Calculated properties

crystal & space group & system & functional & result & measured \\
\hline
InGaS2 (indium gallium sulfide) & P-6m2 & - & r2SCAN+D3(BJ) & hole mass (harmonic mean over directions) 0.411 m_e & - \\
MnFe2CoGe2 & P3m1 & - & DFT (PBEsol) & net magnetic moment 0.7 μB/atom & - \\
Hf2TaNi2Si3 (hafnium tantalum nickel silicide) & Cm & under biaxial strain of -0.8% in the (001) plane & DFT (PBEsol) & density of states within about 0.4 eV of the Fermi level 0.435 states/eV per atom; energy relative to the unstrained cell 2.201 meV/atom; mean in-plane stress, positive in tension -2.963 GPa & - \\
Pb3Zr2Se7 (lead zirconium selenide) & I4/mmm & - & PET-OMAD-S (machine-learned potential) & volume 28 Å³/atom & - \\
ZrSiC2 & P3m1 & P3m1-ordered, unlike-pair fraction 25% & GLLB-SC & computed band gap 1.0 eV & - \\
In4AlP5 & R3m & - & DFT (PBEsol) & volume 24 Å³/atom & - \\
WS2 (tungsten disulfide) & P63/mmc & +2.4% (0001) biaxial strain, out-of-plane dimension fixed & DFT (PBE) & computed band gap 0.8 eV & unstrained WS2 (P63/mmc): band gap = 1.4 eV (indirect, bulk) \\
WMoS2Se2 & P-6m2 & +1.5% [1-100] uniaxial strain & PET-MAD-S 1.6+D3(BJ) (machine-learned potential) & volume 19 Å³/atom & - \\
InAl2As3 & I-4m2 & - & DFT (PBEsol) & lowest optical phonon at the zone centre (negative if imaginary) 60.18 cm⁻¹ & - \\
AlGa2N3 & Cmc21 & +2.4% uniaxial strain along [010] & GLLB-SC & computed band gap 4.1 eV & AlGa2N3 (alloy, P63mc): band gap = 4.09 eV (film, photoluminescence peak) \\
intermetallic NbAl2 & P6/mmm & - & PET-MAD-S 1.6 (machine-learned potential) & bulk modulus 143 GPa & - \\
GeS & Pnma & on the lattice of GeSe & r2SCAN meta-GGA & hole mass (harmonic mean over directions) 2.722 m_e & unstrained GeS (orthorhombic layered, Pnma): hole mass = 1.59 m_e (along b, 77 K, ARPES) \\
Hf2TiWSi8 & C222 & - & PET-OMAD-S (machine-learned potential) & formation energy -0.5 eV/atom & - \\
Ba3HfTi2O9 (barium hafnium titanium oxide) & Pmm2 & - & r2SCAN meta-GGA & lattice constant a 4.061 Å; lattice constant b 12.07 Å; lattice constant c 4.131 Å; density 6.806 g/cm³; mean distance to the nearest neighbour 2.124 Å & - \\
PdTaNbS6 (palladium tantalum niobium sulfide) & - & atomically thin sheet & DFT-LDA & work function 5.8 eV & - \\
LaScNiO4 (lanthanum scandium nickel oxide) & I4mm & P = 4 GPa & MACE-MPA-0 (machine-learned potential) & volume 12 Å³/atom & - \\